With DFT (PBE), we obtain for Mg3BiSb [C2/m] an E_mix (ref. Mg₃Sb₂ and Mg₃Bi₂, both P3̄m1) of 3.516 meV per atom.
Calculations on silver monochloride [P6₃mc] with DFT (PBEsol) (remark: without LO-TO splitting) yield a top zone-centre optical mode of 211 1/cm. In experiments on AgCl (Fm-3m), the highest zone-centre phonon is 119 cm⁻¹ (25 K, far-infrared reflection).
With DFT (PBEsol), we obtain for Ca2Pd2Ag [Immm] a bulk elastic modulus of 73 GPa.
Calculations on MgZnO2 [P4/mmm] (-1.2% biaxial strain in the (001) plane) with AM05 yield an average electron effective mass of 0.24 mₑ.
Calculations on GaN₂Y [P3m1] (under biaxial strain of -3% in the (0001) plane, other dimensions fixed) with SevenNet-l3i5 (machine-learned potential) yield an elastic strain energy of 23.49 meV per atom and an average in-plane normal stress (+ tensile, − compressive) of -8.787 GPa.
With DFT (PBEsol), we obtain for C₂VW [R3m] an atomic volume of 11.9 Å3/atom.
With PBE0, we obtain for Ruddlesden-Popper distrontium titanate [I4/mmm] (-1.5% [001] uniaxial strain, lateral dimensions fixed) a calculated direct gap E_g,dir of 4.411 eV.
With HSE06@PBE, we obtain for CaMg₂Sb₂ [P3̄m1] (under 3 GPa pressure) a calculated E_gap of 1.20 eV.